formula; space group; case; method; volume [Å³ per atom]; experiment
Ba₂Sr₃Pt; C2/m; -; WC; 43.9; -
InAl3N4; R3m; +3.6% biaxial strain in the (0001) plane; PBEsol; 12.3; -
Hf₃Sn; Pm3̄m; -; PBEsol; 21.0; -
L12 PtNi₃; -; -; PBEsol; 11.7; -
RbMgAgTe₂; I4̄m2; -; PBEsol; 30.8; -
MgCdZnTeSe2; Pm; -; r²SCAN+rVV10; 27.6; -
ZrPb; Cmcm; -; r²SCAN+SOC; 24.7; -
SnGeO₄; Cmmm; -; SevenNet-0 (machine-learned potential); 11.1; -
MgSnHg₂S₄; Cm; -; r2SCAN; 24.0; -
wurtzite cadmium telluride; -; under uniaxial strain of +1% in the [0001] direction; optB88-vdW; 36.7; unstrained CdTe (F-43m): volume 34.01 Å³/atom (diffraction)
Fe₃PdB₂; Fmm2; -; PET-OMat-S (machine-learned potential); 9.9; -
HgZnPb₂As₄; I4̄; -; PET-OMat-S (machine-learned potential); 29.6; -
Cu₂HgGeS₂Te₂; C2; -1% equibiaxial strain in (010); HISS; 23.7; -
Nb₃WO₈; Pm3̄m; under uniaxial strain of +0.8% in the [111] direction; LDA; 9.9; -
Au₂CuSbSe₄; I4̄2m; at 1.5 GPa; HSE06; 25.0; -
Cd₂Pb₂ZnSe₅; R3m; -; PBEsol; 30.1; -
zirconium disulfide; Fd3̄m; -; PET-OMat-S (machine-learned potential); 23.9; -
Cs₂LiYI₆; Fm3̄m; -; LDA; 38.5; -
Al5As2P3; R3m; -; SG4; 21.2; -
RbLiBr₂; Immm; -; PBEsol; 30.6; RbLiBr2 (Cmcm): volume 31.56 Å³/atom (diffraction)
La3TlZn2; P-3m1; -; PBEsol; 26.8; -
CaLa2CuAl3Ge2; Amm2; -; HSE06; 22.0; -
Re₄S₄Te₃Se; R3m; -; MACE-MPA-0 (machine-learned potential); 21.3; -
ZnCdHg₂SeTe₃; Pmm2; -; N12; 31.7; -